DFT results

LDA predicts that NbP (P-6m2, No. 187) has a mean Fermi velocity of 3.173 10⁵ m/s.

LDA (VWN)+SOC predicts that FeAl2 (I4/mmm, No. 139) (on the lattice of RuAl2) has a mean Fermi velocity of 1.852 10⁵ m/s.

PW91 predicts that AgGaOS (P3m1, No. 156) (remark: doubtful) has a mean Fermi velocity of 2.517 10⁵ m/s.

r2SCAN+D3(BJ) gives hcp Mg (P63/mmc, No. 194) (remark: doubtful) a mean Fermi velocity of 9.176 10⁵ m/s.

r²SCAN predicts that MgPb3 (Pm-3m, No. 221) has a mean Fermi velocity of 8.034 10⁵ m/s.

WC predicts that ZrAl2Sn (Pmm2, No. 25) (+1% uniaxial strain along [100]) (remark: doubtful) has a mean Fermi velocity of 4.767 10⁵ m/s.

PBE predicts that AgAuCuSn (P3m1, No. 156) (remark: doubtful) has a mean Fermi velocity of 9.578 10⁵ m/s.

PW91 predicts that NiGaZn2 (P4/mmm) (remark: doubtful) has a mean Fermi velocity of 6.860 10⁵ m/s.

LDA gives Co2FeTl (Fm-3m) (on the lattice of Co2FeAl) a mean Fermi velocity of 2.955 10⁵ m/s and a largest spin moment on one atom of 2.596 μB.

r2SCAN+D3(BJ) gives NaCuF2 (P4/mmm) a mean Fermi velocity of 1.728 10⁵ m/s.

revPBE gives MnCoPtNi (Pmmm, No. 47) (remark: doubtful) a mean Fermi velocity of 2.594 10⁵ m/s.

PW91 gives V2CSi (R-3m, No. 166) (+2.25% biaxial strain in the (0001) plane) a mean Fermi velocity of 2.922 10⁵ m/s.

r²SCAN predicts that LiRuCd2 (Fm-3m, No. 225) has a mean Fermi velocity of 4.616 10⁵ m/s.

PBEsol predicts that ZrN (P63/mmc, No. 194) (+1% uniaxial strain along [0001], other dimensions held) (remark: doubtful) has a mean Fermi velocity of 4.734 10⁵ m/s.

MS2 predicts that VTiSi2 (Cmmm) (+1.5% uniaxial strain along [001]) (remark: doubtful) has a mean Fermi velocity of 3.554 10⁵ m/s.

optB88-vdW gives hcp La (remark: doubtful) a mean Fermi velocity of 3.017 10⁵ m/s.

revPBE predicts that ZrHfSi2 (Pmmm, No. 47) (remark: doubtful) has a mean Fermi velocity of 3.704 10⁵ m/s.

WC predicts that ZrWN2 (P-3m1) (remark: doubtful) has a mean Fermi velocity of 3.621 10⁵ m/s.

r²SCAN predicts that CsCl-type IrAl (at 4 GPa) has a mean Fermi velocity of 4.283 10⁵ m/s and a melting point of 2822 K. Experimentally, IrAl (Pm-3m) at ambient pressure has a melting point of 2393 K (phase-diagram study by thermal analysis).

revPBE predicts that SiSn (P-3m1) has a mean Fermi velocity of 4.574 10⁵ m/s.

PBEsol+SOC predicts that HfSiGe2 (R3m) has a mean Fermi velocity of 2.105 10⁵ m/s.

r2SCAN+rVV10 predicts that CoPd (Pm-3m, No. 221) (remark: doubtful) has a mean Fermi velocity of 3.950 10⁵ m/s.

PBEsol gives Pb2CGe (P-4m2) (remark: doubtful) a mean Fermi velocity of 4.128 10⁵ m/s.

PBEsol gives MnS (P63/mmc, No. 194) (at 2 GPa) (remark: doubtful) a mean Fermi velocity of 3.483 10⁵ m/s.

PBE gives NbAg (P63/mmc, No. 194) (on the lattice of NbCu) a mean Fermi velocity of 3.021 10⁵ m/s.

PBE gives L10 NiCu a mean Fermi velocity of 2.906 10⁵ m/s.

PBEsol predicts that BaY2Zr (P-6m2, No. 187) (+1% uniaxial strain along [1-100]) (remark: doubtful) has a mean Fermi velocity of 2.380 10⁵ m/s.

LDA gives β′-CuZn (remark: doubtful) a mean Fermi velocity of 13.59 10⁵ m/s.

PBE gives TiS (P63mc, No. 186) a mean Fermi velocity of 1.753 10⁵ m/s.

r2SCAN+D3(BJ) gives InGaNSb (R3m, No. 160) (remark: doubtful) a mean Fermi velocity of 5.488 10⁵ m/s.

r²SCAN predicts that Ag2CuSn (P3m1, No. 156) (remark: doubtful) has a mean Fermi velocity of 9.513 10⁵ m/s.

SCAN gives L12 Ag3In (at 10 GPa) a mean Fermi velocity of 13.67 10⁵ m/s.